| Crystal | Space group | System | expt. | Method | Remark | Result |
|---|---|---|---|---|---|---|
| rhombohedral ordered Nb$_{0.75}$Ta$_{0.25}$Co$_3$ | R$\bar{3}$m, #166 | - | - | DFT (PBE) | doubtful: it includes the strain energy of another functional's geometry | formation enthalpy -0.12 eV atom⁻¹ |
| hexagonal-diamond germanium | P6$_3$/mmc, #194 | - | Ge (Fd-3m): volume = 22.63 Å³/atom (diffraction) | DFT (PBE) | - | cell volume per atom 23.9 Å³/atom |
| KFeHf2O6 | Amm2 | - | - | LAK | not the ground state; doubtful: it includes the strain energy of another functional's geometry | formation enthalpy -2.90 eV atom⁻¹ |
| orthorhombic SnSi$_{11}$ | C222, #21 | biaxial ε$_∥$ = +0.75%, (001) plane | - | GFN1-xTB (tight binding) | - | cell volume per atom 17.4 Å³/atom |
| Nb$_7$Ni$_6$ mu phase | - | - | - | r2SCAN meta-GGA | - | DOS within ~0.4 eV of E$_F$ 0.983 states/eV per atom |
| rhombohedral Pt$_3$NiSe$_4$ | R3m, #160 | - | - | rev-vdW-DF2 | - | cell volume per atom 19.0 Å³/atom |
| orthorhombic BC$_2$N | Pmm2, #25 | (100) plane strained biaxially by -2.25%, remaining dimensions unchanged | unstrained BC2N (phase not stated): band gap = 2.1 eV (indirect, high-resolution EELS) | GW (G₀W₀@PBE) | - | theoretical bandgap 3.11 eV |
| Co2Ni3Si10 | I4/mmm | - | - | DFT (PBE) | - | theoretical bandgap 0.00 eV |
| Ca2AsCl | P3m1 | +1.5% biaxial strain in the (0001) plane | - | DFT (PBEsol) | - | relative change in the (0001) interplanar spacing -1.047 % |
| rhombohedral YbPbTe$_2$ | R$\bar{3}$m, #166 | - | - | SevenNet-0 (machine-learned potential) | - | bulk modulus K 33 GPa |
| Sb2CS | R3m | - | - | PET-MAD-S 1.6 (machine-learned potential) | without LO-TO splitting | top zone-centre optical mode 543 cm-1 |
| trigonal In$_2$Al$_3$BN$_6$ | P3m1, #156 | - | - | vdW-DF2 | - | theoretical minimum direct band gap 0.395 eV |
| cubic Sr$_2$AlBiO$_6$ | Fm$\bar{3}$m, #225 | under 9 GPa | - | r2SCAN+D3(BJ) | - | m$_e$* 0.26 m_e |
| zinc-blende CdTe | F-43m | +0.5% uniaxial strain along [111] | - | r2SCAN+D3(BJ) | - | energy difference ΔE with respect to the unstrained lattice 0.105 meV atom⁻¹; applied uniaxial stress (σ > 0 for tension) 0.266 GPa |
| monoclinic AlBP$_2$ | Cm, #8 | - | - | DFT (PBEsol) | - | cell volume per atom 16.6 Å³/atom |
| monoclinic ordered AlSe$_{0.75}$S$_{0.25}$ | Cm, #8 | - | - | rev-vdW-DF2 | - | direction-averaged hole mass m$_h$ (harmonic mean) 0.453 m_e |
| hexagonal RhB (rhodium monoboride) | P6$_3$/mmc, #194 | - | - | WC | - | DOS within ~0.2 eV of E$_F$ 0.128 states/eV per atom |
| trigonal AgCuCl$_2$ | P3m1, #156 | (0001) plane strained biaxially by +2.4%, remaining dimensions unchanged | - | DFT (PBE) | - | energy difference ΔE with respect to the unstrained lattice 4.869 meV atom⁻¹; direction-averaged in-plane stress σ$_{ip}$ (positive for tension) 1.485 GPa |
| LuGaAl2O6 | C2/m | - | - | DFT (PBEsol) | - | cell volume per atom 11.4 Å³/atom |
| orthorhombic Hf$_3$Ta$_5$N$_8$ | Pmm2, #25 | - | - | WC | - | DOS within ~0.4 eV of E$_F$ 0.276 states/eV per atom |
| trigonal Sc$_5$AlN$_6$ | P31m, #157 | - | - | DFT (PBE) | - | cell volume per atom 13.0 Å³/atom |
| monoclinic PbZn$_3$Se$_2$Te$_2$ | Pm, #6 | - | - | SevenNet-l3i5 (machine-learned potential) | - | cell volume per atom 29.6 Å³/atom |
| Au (gold) | - | under 12 GPa | Au (Fm-3m) at ambient pressure: volume = 16.96 Å³/atom (diffraction) | EAM (force field) | - | cell volume per atom 16.7 Å³/atom |
| trigonal In$_3$GaAl$_2$N$_6$ | P3m1, #156 | -0.75% [1$\bar{1}$00] uniaxial strain | - | DFT (PBEsol) | - | direction-averaged hole mass m$_h$ (harmonic mean) 0.504 m_e; energy difference ΔE with respect to the unstrained lattice 0.414 meV atom⁻¹; applied uniaxial stress (σ > 0 for tension) -1.531 GPa |
| hexagonal ScAs (scandium monoarsenide) | P6$_3$/mmc, #194 | initial structure: NiAs type | - | WC | - | DOS within ~0.2 eV of E$_F$ 0.187 states/eV per atom |
| trigonal GaAlSbBi | P3m1, #156 | biaxial ε$_∥$ = -0.75%, (0001) plane | - | DFT (PBE) | - | energy difference ΔE with respect to the unstrained lattice 1.151 meV atom⁻¹; direction-averaged in-plane stress σ$_{ip}$ (positive for tension) -0.753 GPa |
| GeBi$_2$S$_4$ | - | 2D slab | - | r2SCAN meta-GGA | doubtful | EA 6.08 eV |
| hexagonal CaAgAs | P$\bar{6}$2m, #189 | biaxial ε$_∥$ = -0.8%, (0001) plane | - | DFT (PBE) | - | lowest q = 0 optical phonon frequency ν$_{opt}$ (minus sign if imaginary) 72.82 cm-1 |
| monoclinic ordered ZnS$_{0.25}$Se$_{0.5}$Te$_{0.25}$ | Pm, #6 | - | - | PET-OMat-S+D3(BJ) (machine-learned potential) | - | lowest q = 0 optical phonon frequency ν$_{opt}$ (minus sign if imaginary) 39.48 cm-1 |
| hexagonal AlB$_3$N$_3$P | P$\bar{6}$m2, #187 | - | - | HSE03 | - | theoretical bandgap 1.11 eV |
| Al3TaO7 | C2221 | - | - | DFT (PBEsol) | - | cell volume per atom 10.0 Å³/atom |
| trigonal PtNi$_3$Si$_2$ | P$\bar{3}$m1, #164 | - | - | DFT (PBE) | - | DOS within ~0.2 eV of E$_F$ 0.555 states/eV per atom |